Relaxed structures from a DFT study of a vacancy on Sb's site in AlSb (F-43m)

They can include metastable forms, forms that only their symmetry keeps from distorting, and reference structures, such as a clean host or a free molecule. Many lattices were held, and may come from another functional.

A supercell with the defect (32 Al and 31 Sb atoms, charge +1), relaxed in r2SCAN:
63
Lattice="0 12.3673 0 -12.3673 0 0 0 0 12.3673" pbc="T T T"
Al -12.317 0.042 0.05
Al -6.178 0.001 0.001
Al -3.097 3.088 0.001
Al -12.366 6.192 0.001
Al -9.275 9.269 0
Al -9.323 3.045 0.051
Sb -4.638 1.545 1.546
Sb -1.518 4.612 1.53
Sb -10.821 7.73 1.546
Sb -4.639 7.73 1.546
Sb -7.761 10.853 1.532
Sb -7.757 4.608 1.563
Sb -1.518 10.848 1.561
Al -9.335 0.056 3.031
Al -3.098 0.001 3.091
Al -12.324 3.054 3.05
Al -6.178 3.087 3.093
Al -9.276 6.192 3.091
Al -3.081 6.172 3.099
Al -12.366 9.269 3.093
Al -6.197 9.289 3.097
Sb -1.517 1.534 4.609
Sb -7.762 1.552 4.605
Sb -10.806 4.613 4.612
Sb -4.638 4.635 4.637
Sb -7.73 7.73 4.637
Sb -1.545 7.729 4.637
Sb -4.637 10.822 4.636
Sb -10.835 10.854 4.606
Al 0.001 0.002 6.19
Al -9.275 3.088 6.188
Al -3.081 3.099 6.173
Al -6.181 6.186 6.185
Al -0.008 6.172 6.174
Al -9.269 9.29 6.17
Al -3.094 9.273 6.185
Al -6.196 12.358 6.171
Sb -10.821 1.546 7.73
Sb -4.638 1.544 7.73
Sb -7.73 4.635 7.728
Sb -1.544 4.635 7.731
Sb -10.82 7.73 7.729
Sb -4.637 7.728 7.729
Sb -7.73 10.822 7.731
Sb -1.545 10.822 7.728
Al -9.275 0.002 9.27
Al -12.365 3.09 9.272
Al -6.195 3.099 9.287
Al -9.267 6.171 9.287
Al -3.094 6.185 9.273
Al -6.181 9.272 9.273
Al -0.007 9.287 9.286
Al -3.079 12.359 9.288
Sb -4.636 4.635 10.823
Sb -7.729 7.728 10.822
Sb -1.545 7.729 10.822
Sb -10.807 10.849 10.849
Sb -4.638 10.822 10.822
Sb -7.758 1.535 10.853
Sb -1.513 1.555 10.853
Sb -10.834 4.61 10.852
Al -6.195 6.17 12.36
Al -3.08 9.287 12.359

A supercell with the defect (32 Al and 31 Sb atoms, charge +1), relaxed in r2SCAN:
63
Lattice="0 12.3673 0 -12.3673 0 0 0 0 12.3673" pbc="T T T"
Al -3.06 3.105 0.075
Al -0.017 6.146 0.072
Al -9.267 9.311 0.075
Al -6.223 12.35 0.072
Sb -4.643 1.544 1.563
Sb -1.34 4.428 1.643
Sb -7.694 4.679 1.601
Sb -10.826 7.727 1.563
Sb -4.64 7.726 1.59
Sb -1.589 10.785 1.602
Sb -7.942 11.028 1.642
Al -9.71 0.43 3.042
Al -11.936 2.658 3.04
Al -3.108 0.022 3.129
Al -6.178 3.069 3.126
Al -3.007 6.094 3.069
Al -9.298 6.199 3.13
Al -12.353 9.261 3.126
Al -6.273 9.361 3.068
Sb -1.478 1.525 4.615
Sb -7.803 1.565 4.616
Sb -10.799 4.565 4.614
Sb -4.62 4.635 4.631
Sb -1.549 7.705 4.635
Sb -7.73 7.753 4.638
Sb -4.66 10.816 4.633
Sb -10.847 10.887 4.612
Al -6.23 0 6.145
Al -3.053 3.084 6.145
Al -12.365 6.134 6.145
Al -9.282 9.322 6.149
Al -9.232 3.135 6.224
Al -6.164 6.202 6.174
Al -3.114 9.253 6.176
Al -0.047 12.32 6.218
Sb -10.825 1.543 7.695
Sb -4.642 1.543 7.681
Sb -1.542 4.625 7.725
Sb -10.825 7.728 7.68
Sb -7.74 10.832 7.732
Sb -7.694 4.677 7.764
Sb -4.641 7.727 7.752
Sb -1.585 10.784 7.762
Al -9.297 0.022 9.241
Al -12.349 3.073 9.238
Al -6.129 3.115 9.267
Al -9.254 6.243 9.267
Al -3.083 6.174 9.28
Al -0.024 9.22 9.266
Al -6.193 9.284 9.281
Al -3.147 12.346 9.268
Sb -7.693 1.511 10.794
Sb -1.584 1.586 10.794
Sb -10.859 4.677 10.792
Sb -10.787 10.785 10.793
Sb -4.6 4.632 10.858
Sb -1.541 7.693 10.859
Sb -7.738 7.772 10.861
Sb -4.676 10.826 10.858
Al -8.999 3.373 12.109
Al -0.283 12.088 12.108
Al -6.155 6.214 12.357
Al -3.125 9.244 12.361

A supercell with the defect (108 Al and 107 Sb atoms, charge +1), relaxed in r2SCAN:
215
Lattice="0 18.5509 0 -18.5509 0 0 0 0 18.5509" pbc="T T T"
Al -9.268 3.1 0.01
Al -6.163 6.176 0.015
Al -15.451 9.283 0.01
Al -9.265 9.286 0.003
Al -3.084 9.255 0.015
Al -12.375 12.388 0.015
Al -6.194 12.357 0.003
Al -0.008 12.36 0.01
Al -9.296 15.467 0.015
Al -6.191 18.543 0.01
Al -3.059 3.097 0.058
Al -0.005 6.151 0.058
Al -15.454 15.492 0.058
Al -12.4 18.546 0.058
Sb -4.632 1.529 1.551
Sb -10.827 1.563 1.551
Sb -1.316 4.407 1.616
Sb -7.718 4.635 1.557
Sb -13.873 4.678 1.593
Sb -16.988 7.724 1.551
Sb -10.809 7.742 1.557
Sb -4.567 7.659 1.568
Sb -13.916 10.833 1.557
Sb -7.73 10.821 1.567
Sb -1.543 10.809 1.557
Sb -17.022 13.919 1.551
Sb -4.651 13.9 1.557
Sb -10.892 13.984 1.568
Sb -7.742 17.008 1.557
Sb -1.586 16.964 1.593
Sb -14.144 17.235 1.616
Al -15.899 0.44 3.022
Al -18.111 2.652 3.022
Al -9.284 0.012 3.095
Al -3.101 0.014 3.129
Al -12.358 3.078 3.129
Al -6.175 3.081 3.095
Al -2.965 6.057 3.069
Al -15.472 6.193 3.129
Al -9.266 6.183 3.097
Al -6.15 9.242 3.084
Al -18.539 9.267 3.095
Al -12.368 9.285 3.097
Al -15.47 12.376 3.095
Al -9.308 12.401 3.084
Al -3.091 12.358 3.097
Al -18.537 15.45 3.129
Al -6.192 15.46 3.097
Al -12.494 15.586 3.069
Sb -7.73 1.546 4.638
Sb -1.469 1.525 4.606
Sb -13.991 1.566 4.606
Sb -16.985 4.56 4.606
Sb -4.606 4.618 4.62
Sb -7.715 7.726 4.636
Sb -1.526 7.698 4.62
Sb -17.005 10.821 4.638
Sb -10.825 10.836 4.636
Sb -4.634 10.806 4.636
Sb -13.933 13.945 4.62
Sb -7.745 13.917 4.636
Sb -10.853 17.025 4.62
Sb -17.026 17.082 4.606
Sb -10.818 4.651 4.651
Sb -13.9 7.733 4.651
Sb -1.56 13.91 4.651
Sb -4.641 16.991 4.651
Al -12.414 0.014 6.146
Al -3.045 3.078 6.146
Al -18.537 6.137 6.146
Al -15.473 15.506 6.146
Al -15.425 3.126 6.222
Al -9.271 3.095 6.183
Al -12.354 6.197 6.204
Al -6.158 6.173 6.165
Al -15.456 9.28 6.183
Al -9.267 9.284 6.174
Al -3.081 9.25 6.165
Al -12.377 12.393 6.165
Al -6.192 12.359 6.174
Al -0.003 12.363 6.183
Al -3.105 15.446 6.204
Al -9.301 15.47 6.165
Al -6.188 18.548 6.183
Al -0.034 18.517 6.222
Sb -17.005 1.546 7.716
Sb -4.613 1.541 7.7
Sb -10.846 1.551 7.7
Sb -7.712 4.639 7.716
Sb -1.531 4.623 7.716
Sb -17 7.705 7.7
Sb -10.804 7.747 7.736
Sb -4.627 7.718 7.719
Sb -13.912 10.839 7.716
Sb -7.73 10.821 7.732
Sb -1.547 10.803 7.716
Sb -17.01 13.938 7.7
Sb -10.833 13.924 7.719
Sb -4.655 13.896 7.736
Sb -13.928 17.02 7.716
Sb -7.748 17.004 7.716
Sb -13.89 4.661 7.764
Sb -1.57 16.981 7.764
Al -15.468 0.009 9.268
Al -9.294 0.006 9.252
Al -18.542 3.083 9.268
Al -12.345 3.102 9.282
Al -6.165 3.086 9.252
Al -15.449 6.206 9.282
Al -9.251 6.191 9.27
Al -3.079 6.172 9.259
Al -18.545 9.257 9.252
Al -12.36 9.3 9.27
Al -6.176 9.268 9.267
Al -3.099 12.343 9.27
Al -15.465 12.386 9.252
Al -9.283 12.375 9.267
Al -0.01 15.437 9.282
Al -12.379 15.471 9.259
Al -6.208 15.452 9.27
Al -3.114 18.541 9.282
Sb -13.905 1.549 10.807
Sb -7.73 1.546 10.796
Sb -1.554 1.542 10.807
Sb -17.002 4.646 10.807
Sb -10.796 4.648 10.824
Sb -4.628 4.631 10.808
Sb -7.713 7.73 10.829
Sb -1.539 7.719 10.808
Sb -13.903 7.755 10.824
Sb -17.005 10.821 10.796
Sb -10.821 10.838 10.829
Sb -4.638 10.804 10.829
Sb -13.92 13.923 10.808
Sb -7.747 13.913 10.829
Sb -1.556 13.887 10.824
Sb -17.009 16.997 10.807
Sb -10.832 17.012 10.808
Sb -4.664 16.995 10.824
Al -15.444 3.107 12.337
Al -0.014 18.536 12.337
Al -12.368 0.007 12.358
Al -9.248 3.101 12.364
Al -3.091 3.085 12.358
Al -18.544 6.183 12.358
Al -12.344 6.207 12.356
Al -6.165 6.176 12.367
Al -15.45 9.303 12.364
Al -9.265 9.286 12.364
Al -3.084 9.257 12.367
Al -0.009 12.34 12.364
Al -12.374 12.386 12.367
Al -6.194 12.357 12.364
Al -3.115 15.436 12.356
Al -15.466 15.46 12.358
Al -9.294 15.467 12.367
Al -6.211 18.542 12.364
Sb -17.005 1.546 13.862
Sb -10.806 1.546 13.9
Sb -4.654 1.546 13.9
Sb -7.705 4.636 13.928
Sb -1.548 4.639 13.905
Sb -13.9 4.651 13.891
Sb -17.005 7.745 13.9
Sb -10.807 7.744 13.92
Sb -4.625 7.716 13.926
Sb -13.915 10.846 13.928
Sb -7.73 10.821 13.93
Sb -1.544 10.796 13.928
Sb -17.005 13.897 13.9
Sb -10.835 13.926 13.926
Sb -4.653 13.898 13.92
Sb -13.912 17.003 13.905
Sb -7.754 17.007 13.928
Sb -1.559 16.992 13.891
Al -15.474 0.015 15.405
Al -18.536 3.077 15.405
Al -12.336 3.121 15.426
Al -15.43 6.214 15.426
Al -0.029 15.429 15.426
Al -3.122 18.522 15.426
Al -9.29 0.006 15.483
Al -6.168 3.086 15.483
Al -9.253 6.196 15.458
Al -3.082 6.174 15.477
Al -18.545 9.261 15.483
Al -12.354 9.298 15.458
Al -6.176 9.268 15.464
Al -3.104 12.345 15.458
Al -15.465 12.382 15.483
Al -9.282 12.375 15.464
Al -6.206 15.447 15.458
Al -12.377 15.469 15.477
Sb -13.886 1.514 16.967
Sb -7.73 1.546 17.021
Sb -1.573 1.578 16.967
Sb -10.803 4.645 17.002
Sb -4.609 4.623 17.035
Sb -17.037 4.665 16.967
Sb -13.906 7.748 17.002
Sb -7.712 7.728 17.024
Sb -1.531 7.7 17.035
Sb -17.005 10.821 17.021
Sb -10.823 10.839 17.024
Sb -4.636 10.803 17.024
Sb -13.928 13.942 17.035
Sb -7.747 13.915 17.024
Sb -1.554 13.895 17.002
Sb -16.973 16.978 16.967
Sb -10.851 17.02 17.035
Sb -4.656 16.997 17.002
Al -15.189 3.362 18.298
Al -0.27 18.281 18.298
Al -12.335 6.216 18.531
Al -3.124 15.427 18.531

A supercell with the defect (32 Al and 31 Sb atoms, charge +1), relaxed in HSE06 with r2SCAN's correction to the forces for the k-mesh:
63
Lattice="0 12.3073 0 -12.3073 0 0 0 0 12.3073" pbc="T T T"
Al -3.038 3.091 0.065
Al -0.013 6.116 0.065
Al -9.217 9.269 0.065
Al -6.192 12.294 0.065
Sb -4.615 1.538 1.545
Sb -10.769 7.692 1.545
Sb -1.327 4.403 1.627
Sb -7.649 4.658 1.588
Sb -4.615 7.692 1.576
Sb -1.582 10.726 1.588
Sb -7.904 10.981 1.627
Al -9.664 0.434 3.026
Al -11.873 2.643 3.026
Al -2.987 6.065 3.045
Al -6.243 9.32 3.045
Al -3.091 0.021 3.104
Al -6.139 3.056 3.104
Al -9.251 6.169 3.104
Al -12.286 9.216 3.104
Sb -1.47 1.515 4.583
Sb -7.761 1.561 4.583
Sb -10.746 4.546 4.583
Sb -4.593 4.616 4.605
Sb -7.691 7.714 4.605
Sb -1.539 7.67 4.605
Sb -10.792 10.838 4.583
Sb -4.637 10.768 4.605
Al -6.201 0.004 6.107
Al -3.029 3.073 6.107
Al -12.303 6.106 6.107
Al -6.134 6.174 6.136
Al -3.096 9.211 6.136
Al -9.234 9.278 6.107
Al -9.183 3.124 6.181
Al -0.047 12.261 6.181
Sb -10.769 1.538 7.644
Sb -4.615 1.538 7.629
Sb -10.769 7.692 7.629
Sb -1.531 4.607 7.685
Sb -7.654 4.653 7.718
Sb -4.615 7.692 7.702
Sb -1.577 10.73 7.718
Sb -7.7 10.776 7.685
Al -9.252 0.022 9.183
Al -12.285 3.055 9.183
Al -6.093 3.099 9.209
Al -3.069 6.146 9.227
Al -9.208 6.214 9.209
Al -6.161 9.238 9.227
Al -0.022 9.171 9.209
Al -3.137 12.285 9.209
Sb -7.651 1.502 10.726
Sb -1.58 1.574 10.726
Sb -10.805 4.657 10.726
Sb -10.733 10.727 10.726
Sb -4.576 4.609 10.798
Sb -7.698 7.731 10.798
Sb -1.532 7.652 10.798
Sb -4.655 10.775 10.798
Al -8.933 3.375 12.023
Al -0.297 12.01 12.023
Al -6.121 6.187 12.291
Al -3.109 9.198 12.291

A supercell with the defect (32 Al and 31 Sb atoms, charge +1), relaxed in PBEsol with r2SCAN's correction to the forces for the k-mesh:
63
Lattice="0 12.3379 0 -12.3379 0 0 0 0 12.3379" pbc="T T T"
Al -3.045 3.102 0.07
Al -0.017 6.13 0.07
Al -9.236 9.293 0.07
Al -6.208 12.321 0.07
Sb -4.627 1.542 1.551
Sb -1.318 4.403 1.64
Sb -7.672 4.666 1.6
Sb -10.796 7.711 1.551
Sb -4.627 7.711 1.578
Sb -1.582 10.756 1.6
Sb -7.935 11.02 1.64
Al -9.709 0.456 2.995
Al -11.882 2.628 2.995
Al -2.991 6.076 3.045
Al -6.262 9.346 3.045
Al -3.097 0.025 3.117
Al -6.156 3.06 3.117
Al -9.278 6.182 3.117
Al -12.313 9.24 3.117
Sb -1.46 1.531 4.582
Sb -7.794 1.553 4.582
Sb -10.785 4.544 4.582
Sb -4.604 4.631 4.614
Sb -7.707 7.734 4.614
Sb -1.547 7.688 4.614
Sb -4.65 10.791 4.614
Sb -10.807 10.878 4.582
Al -6.221 0.001 6.118
Al -3.032 3.084 6.118
Al 0.001 6.116 6.118
Al -9.254 9.306 6.118
Al -9.205 3.132 6.191
Al -6.147 6.19 6.153
Al -3.106 9.232 6.153
Al -0.048 12.29 6.191
Sb -4.627 1.542 7.642
Sb -10.796 7.711 7.642
Sb -10.796 1.542 7.654
Sb -1.532 4.617 7.708
Sb -7.673 4.665 7.737
Sb -4.627 7.711 7.728
Sb -7.721 10.805 7.708
Sb -1.581 10.757 7.737
Al -9.279 0.025 9.207
Al -12.312 3.059 9.207
Al -6.111 3.105 9.236
Al -9.233 6.227 9.236
Al -0.02 9.195 9.236
Al -3.142 12.318 9.236
Al -3.076 6.16 9.253
Al -6.177 9.262 9.253
Sb -7.671 1.502 10.758
Sb -1.582 1.582 10.758
Sb -4.588 4.619 10.827
Sb -10.836 4.667 10.758
Sb -1.534 7.672 10.827
Sb -7.719 7.75 10.827
Sb -10.756 10.756 10.758
Sb -4.666 10.804 10.827
Al -8.983 3.355 12.084
Al -0.27 12.068 12.084
Al -6.142 6.196 12.321
Al -3.111 9.226 12.321
